Crystal, Symmetry, Case, experiment, Theory, Result
CMn3Sn, Pm-3m, "substitutional nitrogen impurity at the carbon site, 1/7 substitution", -, HSE03, total spin magnetic moment of the cell 64.44 μB; maximum local spin moment 3.000 μB
diamond (C), -, -, "volume 5.67 Å³/atom (323 K, diffraction)", r2SCAN, atomic volume 6 Å3/atom
Po2S3O, Pn-3m, -, -, r2SCAN, theoretical band gap 0.0 eV
Al2C4Ta5Ti, P-3m1, "substitutional zirconium impurity at the tantalum site (site 2 of 3), 1/20 substitution", -, r2SCAN, substitution energy -0.3 eV
Al4Co2CuNi, Amm2, "substitutional indium impurity at the aluminum site (site 1 of 2), 1/16 substitution", -, r2SCAN, lattice parameter along the a axis 4.106 Å; b-axis lattice constant 5.665 Å; c-axis lattice parameter 8.260 Å; average distance from the impurity site to the 14 nearest atoms 2.720 Å; volume change per atom 1.979 %
Ce2MgNi2, P4/mbm, "(100) surface, 7.4 Å thin film", -, PBEsol, theoretical band gap 0.0 eV
Be2CuGaS4, I-42m, -, -, PBEsol, lattice parameter along the a axis 5.046 Å; c-axis lattice parameter 10.14 Å; crystallographic density D_x 3.593 g/cm^3; average nearest-neighbour interatomic distance 2.157 Å; avg. distance from Be to its 4 NNs 2.123 Å
F3KLi2, I4/mmm, -, -, r2SCAN, effective mass of electrons 0.62 m_0